First-principles data

Calculations on Ir substituting for Pt (next to 3 Ni and 9 Pt) in Pt3Ni4 [R-3m] (16.7% Ir) with DFT-PBEsol yield a lattice parameter along the a axis of 2.646 angstrom, a c of 43.87 angstrom, a mean dopant-site bond length (CN = 12) of 2.646 angstrom and a change in average atomic volume of -0.581 %. Calculations on a neutral Se-on-Te antisite (site 1 of 3) in Pb5CdSe3Te3 [P3m1] (36-atom cell) with hybrid DFT (HSE06) yield an average displacement of first-nearest-neighbor atoms away from the defect site of -0.103 angstrom and a maximum atomic displacement in the host lattice of 0.106 angstrom. With DFT (r2SCAN), we obtain for a strontium-on-potassium substitution in Fr2KAlCl6 [Fm-3m] (site fraction 1/4) a lattice parameter along the a axis of 10.73 angstrom, a mean dopant-site bond length (CN = 6) of 2.897 angstrom and a change in average atomic volume of 0.995 %. With DFT-PBEsol, we obtain for the (0 0 1) surface plane of florenskyite (TiFeP) (13.4 Å thick layer) a ⟨d_NN⟩ of 2.319 angstrom, a geometric slab thickness excluding atomic radii of 12.31 angstrom and a minimum atomic pair distance r_min of 2.213 angstrom. Calculations on the YScInAl (1 1 0) surface [F-43m] (5.0 Å thick layer) with r2SCAN+SOC yield a DOS within ~0.2 eV of E_F of 0.929 states/eV per atom. With DFT-PBEsol, we obtain for Li substituting for Co in L12 TiCo3 [Pm-3m] (1 in 24) a DOS within ~0.4 eV of E_F of 1.162 states/eV per atom, a DOS spin polarization near E_F of -46.23 %, a M_tot per cell of 17.79 μ_B and a maximum atom-resolved spin moment of 1.040 μ_B. Calculations on the Pt3Pd7 (1 0 0) surface [C2/m] (6.9 Å thick layer) with r2SCAN+SOC yield a calculated band gap of 0.00 eV. Calculations on a scandium-on-iridium substitution in NbIr [P4/mmm] (site fraction 1/16) with hybrid DFT (HSE06) yield a DOS within ~0.4 eV of E_F of 0.567 states/eV per atom. Calculations on a nanosheet of In3GaSe2S2 [Pm] (1 monolayer) with r2SCAN+D3(BJ) yield a formation enthalpy of -0.64 eV/atom. With DD-r2SCANH, we obtain for Sn substituting for Ag in chalcopyrite AgAlS2 [I-42d] (1 in 8) (remark: doubtful) a calculated max. energy gap near E_F of 1.308 eV, a M_tot per cell of 0.500 μ_B and a maximum atom-resolved spin moment of 0.147 μ_B. Experiment gives undoped AgAlS2 (I-42d) a band gap of 3.13 eV (single crystal, room-temperature gap). Calculations on a germanium-on-arsenic substitution in AgAl3As2Se2 [P-4m2] (site fraction 1/8) with DFT (r2SCAN) yield a lattice parameter along the a axis of 3.982 angstrom, a c of 12.03 angstrom, a mean dopant-site bond length (CN = 4) of 2.446 angstrom and a change in average atomic volume of 0.181 %. With DFT (LDA), we obtain for Se substituting for O (next to 4 Y) in Y6MoO12 [R-3] (1 in 36) (remark: doubtful: it includes the strain energy of another functional's geometry) a substitution energy E_sub of 6.47 eV. With DFT (r2SCAN), we obtain for Fr3As [P63/mmc] (remark: doubtful: the average over energy may be far from the value at the Fermi level itself, and can even change the other way) a DOS within ~0.4 eV of E_F of 0.730 states/eV per atom. Calculations on Cs2MoOBr5 [I4mm] with DFT (r2SCAN) yield a maximum atom-resolved spin moment of 0.475 μ_B. Calculations on Cd2Ge2P3As [C2] with DFT-PBEsol yield a volume of 22.8 A^3/atom. Calculations on Nb substituting for Mo in Ta2WMo [F-43m] (1 in 8) with DFT (r2SCAN) yield a substitution energy E_sub of 0.19 eV. Calculations on a nanosheet of Nb2Se3 [P3m1] (2-layer-thick film) with r2SCAN+D3(BJ) yield a DOS within ~0.2 eV of E_F of 0.455 states/eV per atom. Calculations on Cd substituting for In in MgLaAgIn [F-43m] (1 in 8) with r2SCAN+SOC yield a DOS within ~0.4 eV of E_F of 0.380 states/eV per atom. Calculations on La2Pt3NiGa4 [P-4m2] with WC yield a DOS within ~0.4 eV of E_F of 0.702 states/eV per atom. Calculations on HgMg3Te4 [Pmm2] with WC yield a hole effective mass m_h* harmonically averaged over directions of 0.567 m_e. Calculations on a (11-20)-oriented slab of SrCuAs (slab thickness of about 8 Å, indexed in the ordered cell, As atoms nearest the surface replaced with P) with hybrid DFT (HSE06) yield an IP of 3.38 eV. With HSE03, we obtain for L21 TiPd2Al a DOS within ~0.4 eV of E_F of 0.604 states/eV per atom. Calculations on a neutral vacancy on the iodine sublattice (next to 1 Ge and 2 Sr) in a sheet of SrGe2I6 (27-atom simulation cell) with HSE12s (remark: doubtful) yield an IP of 5.15 eV. Calculations on a neutral chromium-on-tantalum antisite defect (site 1 of 3) in Ta2CrC3 [P-3m1] (supercell size: 48 atoms, reference: pure elements) with DFT (r2SCAN) yield a formation enthalpy of 1.77 eV. With HISS, we obtain for the (0 1 0) surface plane of magnesium orthogermanate (Mg2GeO4) [Pbam] (4.5 Å thick layer) (remark: doubtful: it includes the strain energy of another functional's geometry) a surface energy σ of 1.60 J/m2. Calculations on an iridium-on-tungsten substitution in tungsten trioxide (WO3) [P-42_1m] (site fraction 1/8) with DFT-PBEsol (remark: doubtful: the moment doesn't fit the electron count, so bands are partly filled on this k-mesh) yield a M_tot per cell of 2.333 μ_B and a maximum atom-resolved spin moment of 0.738 μ_B. Calculations on the Ca3RhSn3 (0 0 1) surface [C2/m] (14.2 Å thick layer) with r2SCAN+rVV10 yield a DOS within ~0.2 eV of E_F of 0.512 states/eV per atom. Calculations on a nanosheet of SrGe2P2 [R-3m] (2-layer-thick film) with r2SCAN+rVV10 yield a ⟨d_NN⟩ of 2.610 angstrom, a thickness t measured between outermost atomic centres of 14.96 angstrom and a mean spacing of neighbouring layers of 8.470 angstrom. Calculations on a scandium-on-platinum substitution (site 2 of 2) in D022 VPt3 (site fraction 1/27) with PET-OMat-S (machine-learned potential) yield a substitution energy E_sub of -1.20 eV. Calculations on a neutral vacancy on the antimony sublattice in cobalt antimonate (CoSb2O6) [P-31m] (27-atom simulation cell) with PBEsol+SOC (remark: not the ground state; doubtful: the moment doesn't fit the electron count, so bands are partly filled on this k-mesh) yield a calculated gap between the highest occupied and lowest unoccupied levels of 0.000 eV. With SOGGA, we obtain for Na substituting for Zr in AlB2-type ZrB2 [P6/mmm] (25% Na) a DOS within ~0.4 eV of E_F of 0.239 states/eV per atom. Calculations on Si5Ge3C2 [Cm] with PET-OMAD-S (machine-learned potential) yield an arithmetic mean of the Voigt and Reuss shear moduli of 66.18 GPa, a Hill Young's modulus E_H of 164.8 GPa, a highest zone-center phonon frequency of the computed cell of 705.1 1/cm, an isotropic Poisson ratio (VRH) of 0.245, a Vickers hardness predicted by an empirical model of 9.993 GPa and a speed of sound (longitudinal, polycrystalline) of 7.098 km s⁻¹.